Calculations on YScGe₂O₇ (#5) with optB88-vdW (remark: doubtful: it includes the strain energy of another functional's geometry) yield a formation energy of -2.72 eV per atom.

With DFT-HSE06, we obtain for the V-Au compound V₅Au (#65) a formation energy of -0.06 eV per atom.

With DFT-HSE06, we obtain for strontium copper indium germanide (SrCuIn₂Ge) (#107) an elastic constant C33 of 112.3 GPa, an elastic constant C44 of 37.07 GPa, a Poisson's ratio (Hill average) of 0.239, a longitudinal speed of sound in a polycrystal of 3.946 km/s, a transverse speed of sound in a polycrystal of 2.312 km/s and an elastic Debye temperature of 267.4 K.

With WC, we obtain for palladium nickel oxide (PdNiO₂) (#166) ((0001)-plane biaxial strain: +1%) (remark: without LO-TO splitting) a highest zone-center phonon of 633 cm⁻¹.

With PET-OMat-S (machine-learned potential), we obtain for HZnOF (Pnma) a lowest optical phonon at the zone centre (negative if imaginary) of 61.61 cm⁻¹.

Calculations on the Ta-Nb-Ir compound Ta₂NbIr (#131) with DFT-r2SCAN yield a formation energy of -0.52 eV per atom.

With SevenNet-l3i5 (machine-learned potential), we obtain for CdSiBr6 (R-3) a volume of 28.5 Å³ per atom.

With HISS, we obtain for LiSi2P3 (Imm2) a computed smallest direct gap of 1.006 eV.

Calculations on Ga2O3 (Pbcn) (-2% uniaxial strain along [001]) with DFT-HSE06 yield a volume of 9.3 Å³ per atom. Experiment gives unstrained Ga2O3 (C2/m) a volume of 10.44 Å³/atom (273 K, diffraction).

Calculations on ordered Sn₀.₂Ge₀.₂Si₀.₆ (#160) with DFT-PBEsol (remark: without LO-TO splitting) yield a highest zone-center phonon of 463 cm⁻¹.

With HSEsol, we obtain for zirconium molybdenum ruthenium silicide (Zr₃MoRu₂Si₃) (#38) a volume of 15.6 Å³ per atom.

With WC, we obtain for ordered InP₀.₄As₀.₆ (#119) a computed band gap of 0.00 eV. When InP0.4As0.6 (alloy, F-43m) is measured, the band gap is 0.79 eV (film, 77 K, photoluminescence).

Calculations on the Zr-Ni-Ag compound ZrNi₄Ag (#216) ((001)-plane biaxial strain: -1.2%) with DFT-PBEsol yield a phonon-limited resistivity at 300 K of 12.8 μΩ cm.

Calculations on L12 TiPd₃ with MS1 yield a density of states within about 0.4 eV of the Fermi level of 0.635 states/eV per atom.

Calculations on ordered In₀.₅Ga₀.₅As (#26) with PET-MAD-S 1.6 (machine-learned potential) yield a formation energy of -0.39 eV per atom.

With DFT-PBEsol, we obtain for yttrium silver sulfide (YAgS₂) (#5) a bulk modulus of 76 GPa.

Calculations on potassium sodium silver oxide (K₄Na₃AgO₄) (#121) with WC yield an electron effective mass of 0.34 electron masses.

With DFT-r2SCAN, we obtain for Mn3CrRu4 (Im-3m) a magnetic moment of 1.45 μB per atom.

Calculations on strontium germanide (SrGe₂) (#141) with SevenNet-0 (machine-learned potential) yield a volume of 26.5 Å³ per atom. Experiment gives SrGe2 (P-3m1) a volume of 25.11 Å³/atom (diffraction).

Calculations on the Cr-Pt compound Cr₂Pt₃ (#139) with PBEsol+SOC (remark: doubtful) yield a magnetic moment of 0.14 μB per atom.

With DFT-r2SCAN, we obtain for ordered NbW₀.₅Mo₀.₅C₂ (#8) a formation energy of -0.23 eV per atom.

With TM, we obtain for B₄PAsSb₂ (#121) ((001)-plane biaxial strain: -1.5%) a computed band gap of 0.47 eV.

With r2SCAN+rVV10, we obtain for NiSe2 (P-3m1) a volume of 18.1 Å³ per atom. When NiSe2 (Pa-3) is measured, the volume is 17.65 Å³/atom (diffraction).

Calculations on the W-Ti-Ru compound WTiRu₆ (#187) with PET-MAD-S 1.6 (machine-learned potential) yield an elastic constant C44 of 81.23 GPa, a Poisson's ratio (Hill average) of 0.350, a longitudinal speed of sound in a polycrystal of 5.316 km/s, a transverse speed of sound in a polycrystal of 2.554 km/s and an elastic Debye temperature of 354.6 K.

With HISS, we obtain for the Ti-Pt-Cu compound TiPtCu (#129) a volume of 14.5 Å³ per atom.

Calculations on ordered In₀.₅Ga₀.₅N (#122) ((001)-plane biaxial strain: +0.5%) with r2SCAN0 yield a computed band gap of 2.33 eV. Measurements on In0.5Ga0.5N (alloy, wurtzite, P63mc) find a band gap of 1.75 eV (film, 295 K, optical absorption).

With DFT-HSE06, we obtain for Hf3NbCN3 (Pmm2) (remark: doubtful: it includes the strain energy of another functional's geometry) a formation energy of -1.49 eV per atom.

Calculations on the Ir-Ni compound IrNi₅ (#65) ((010)-plane biaxial strain: -1.5%) with DFT-PBEsol yield a density of states within about 0.2 eV of the Fermi level of 1.698 states/eV per atom, a spin polarisation near the Fermi level of -29.77 %, a largest spin moment on one atom of 0.586 μB, an energy relative to the unstrained cell of 5.154 meV/atom and a mean in-plane stress, positive in tension of -5.064 GPa.

Calculations on GaAl2BSb4 (Amm2) with AK13 (remark: doubtful: the gap is so narrow that the bands may be inverted) yield an electron effective mass of 0.09 electron masses.

With DFT-HSE06, we obtain for In₂Al₂NP₃ (#25) (-3% uniaxial deformation along [010]) (remark: without LO-TO splitting) a highest zone-center phonon of 663 cm⁻¹.

With SevenNet-l3i5 (machine-learned potential), we obtain for the Ba-Pd-Ga compound Ba₂PdGa (#160) a formation energy of -0.64 eV per atom.

Calculations on strontium copper oxide (Sr₂CuO₃) (#71) (-2% uniaxial deformation along [001]) with DFT-PBEsol yield a lowest optical phonon at the zone centre (negative if imaginary) of 123.0 cm⁻¹.